Computed values

[PET-OMAD-S (machine-learned potential)] barium magnesium bismuth bromide (BaMgBiBr) (space group R-3m) (remark: without LO-TO splitting): highest optical phonon frequency at Γ = 226 cm⁻¹
[GFN1-xTB (tight binding)] Ga3Al2As4Sb (space group Cm) (remark: without LO-TO splitting): highest optical phonon frequency at Γ = 345 cm⁻¹
[PBEsol] CsCaCO3F (space group P-6m2) (remark: without LO-TO splitting): highest optical phonon frequency at Γ = 1459 cm⁻¹
[SevenNet-l3i5 (machine-learned potential)] intermetallic Hf3Nb5Ru4 (space group I4/mmm), under uniaxial strain of -2% in the [001] direction (remark: without LO-TO splitting): highest optical phonon frequency at Γ = 167 cm⁻¹
[PET-MAD-S 1.6 (machine-learned potential)] NaCuHgSiS4 (space group I-4) (remark: without LO-TO splitting): highest optical phonon frequency at Γ = 496 cm⁻¹
[r2SCAN] ruthenium cobalt lead oxide (RuCoPbO6) (space group P312) (remark: without LO-TO splitting): highest optical phonon frequency at Γ = 634 cm⁻¹
[PBEsol] CaYSeS (space group R3m), strained +3.6% in shear between [0001] and [1-100] (remark: without LO-TO splitting): highest optical phonon frequency at Γ = 301 cm⁻¹
[PET-OMAD-S (machine-learned potential)] Sc2YN3 (space group P21/m) (remark: without LO-TO splitting): highest optical phonon frequency at Γ = 632 cm⁻¹
[rVV10] ZrVI6 (space group P-31m) (remark: not the ground state; without LO-TO splitting): highest optical phonon frequency at Γ = 203 cm⁻¹
[vdW-DF-cx] wurtzite cadmium monosulfide (space group P63mc), strained +0.75% in shear between [0001] and [1-100] (remark: without LO-TO splitting): highest optical phonon frequency at Γ = 295 cm⁻¹; vs observed: CdS (F-43m): highest zone-centre phonon 246 cm⁻¹ (film, 4.1 nm, 100 K, in situ resonant Raman)
[PBEsol] ordered Ti2Ga0.5Al0.5N (space group P-6m2) (remark: without LO-TO splitting): highest optical phonon frequency at Γ = 617 cm⁻¹
[rVV10] Ti2SSe3 (space group P-3m1) (remark: without LO-TO splitting): highest optical phonon frequency at Γ = 337 cm⁻¹